{"formula": "Co3Ga2SnGe", "sg": "#15", "case": "ferromagnetically ordered", "xc": "DFT-PBEsol", "net magnetic moment [μB/atom]": 0.09}
{"formula": "CrCo2Ge Heusler alloy", "case": "biaxially strained by -1.5% in the (110) plane", "xc": "PBEsol+SOC", "net magnetic moment [μB/atom]": 1.00}
{"formula": "MnB2", "sg": "#191", "case": "in the NbB2 lattice", "xc": "MS-PBEl", "net magnetic moment [μB/atom]": 1.08, "measured": "unstrained MnB2 (AlB2 type, P6/mmm): saturation moment per atom 0.0833 μB (bulk magnetic measurements)"}
{"formula": "Nb2CoAl4", "sg": "#8", "case": "ferromagnetically ordered", "xc": "AM05", "net magnetic moment [μB/atom]": 0.05}
{"formula": "UPd2Si2", "sg": "I4/mmm", "case": "+2.4% biaxial strain in the (001) plane", "xc": "hybrid DFT (HSE06)", "net magnetic moment [μB/atom]": 0.00}
{"formula": "BaFeSeO6", "sg": "#5", "case": "spiral magnetic structure, 90° turn angle", "xc": "hybrid DFT (HSE06)", "net magnetic moment [μB/atom]": 0.00}
{"formula": "UCu2Si2", "sg": "#129", "xc": "PBEsol+SOC", "net magnetic moment [μB/atom]": 0.36, "measured": "UCu2Si2 (I4/mmm): net moment 0.35 μB/atom (at 2 K, by magnetisation measurements, on a single crystal)"}
{"formula": "NiVO4", "sg": "#12", "case": "-1.5% uniaxial strain parallel to [010]", "xc": "hybrid DFT (HSE06)", "net magnetic moment [μB/atom]": 0.17}
{"formula": "SrNiF4", "sg": "#63", "case": "in the SrHgF4 lattice", "xc": "DFT-PBEsol", "net magnetic moment [μB/atom]": 0.33}
{"formula": "SrSc2FeO6", "sg": "#148", "xc": "DFT-PBEsol", "net magnetic moment [μB/atom]": 0.20}
{"formula": "InVF6", "sg": "#225", "xc": "v2-sregTM", "net magnetic moment [μB/atom]": 0.25}
{"formula": "Mn2CrGeS6", "sg": "#146", "case": "+1.5% uniaxial strain parallel to [0001]", "xc": "DFT-PBEsol", "net magnetic moment [μB/atom]": 0.60}
{"formula": "CoAs2O6", "sg": "#162", "xc": "LAK", "net magnetic moment [μB/atom]": 0.33}
{"formula": "LaCrC2", "sg": "Amm2", "case": "spins parallel", "xc": "SOGGA", "net magnetic moment [μB/atom]": 0.29}
{"formula": "CrPt7", "sg": "#139", "xc": "DFT-PBEsol", "net magnetic moment [μB/atom]": 0.30}
{"formula": "face-centered cubic Co", "xc": "r²SCAN-L", "net magnetic moment [μB/atom]": 1.70, "measured": "saturation moment per atom 1.7 μB (close-packed cubic)"}
{"formula": "MnF3", "sg": "#15", "case": "ferromagnetic alignment", "xc": "DFT (r2SCAN)", "net magnetic moment [μB/atom]": 1.00}
{"formula": "Mn4N", "sg": "Pm-3m", "case": "+1.6% uniaxial strain along [111], other dimensions held", "xc": "DFT (LDA)", "net magnetic moment [μB/atom]": 0.32, "measured": "unstrained Mn4N (Pm-3m): saturation moment per atom 0.2 μB (0 K)"}
{"formula": "RuCo3", "sg": "P4/mmm", "case": "on the lattice of MnCo3", "xc": "vdW-DF2", "net magnetic moment [μB/atom]": 1.31}
{"formula": "CrWCo10", "sg": "Cm", "xc": "WC", "remark": "doubtful", "net magnetic moment [μB/atom]": 0.79}
{"formula": "ErPdAs2", "sg": "P4/nmm", "xc": "hybrid DFT (HSE06)", "remark": "not the ground state", "net magnetic moment [μB/atom]": 0.60}
{"formula": "Co9ZnGa2", "sg": "#123", "xc": "PBEsol+SOC", "net magnetic moment [μB/atom]": 1.04}
{"formula": "Cr4MoN3", "sg": "P63/mmc", "xc": "DFT (r2SCAN)", "net magnetic moment [μB/atom]": 0.00}
{"formula": "Mn2Fe3Pt5", "sg": "P4/mmm", "xc": "AM05", "remark": "not the ground state", "net magnetic moment [μB/atom]": 1.79}
{"formula": "CrAg5", "sg": "#12", "xc": "PBEsol+SOC", "net magnetic moment [μB/atom]": 0.00}
{"formula": "Ca2MgRhO6", "sg": "#148", "case": "biaxially strained by -3.6% in the (0001) plane", "xc": "OFR2", "remark": "not the ground state", "net magnetic moment [μB/atom]": 0.00}
{"formula": "Fe2PtAu3Ir2", "sg": "Pmmm", "case": "+1.6% biaxial strain in the (010) plane", "xc": "v2-sregTM", "net magnetic moment [μB/atom]": 1.06}
{"formula": "cubic CaVO3", "xc": "DFT-PBEsol", "remark": "doubtful", "net magnetic moment [μB/atom]": 0.05}
{"formula": "VPbGe", "sg": "#151", "xc": "MS1", "net magnetic moment [μB/atom]": 0.33}
{"formula": "D019 Fe3Ge", "sg": "#194", "xc": "DFT-PBEsol", "net magnetic moment [μB/atom]": 1.53, "measured": "saturation moment per atom 1.65 μB (ε (hexagonal))"}
{"formula": "Zr4Cr3C2N5", "sg": "#160", "xc": "DFT (LDA)", "net magnetic moment [μB/atom]": 0.45}
{"formula": "Y2FeC", "sg": "#71", "case": "(001)-layered antiferromagnetic order", "xc": "AM05", "net magnetic moment [μB/atom]": 0.00}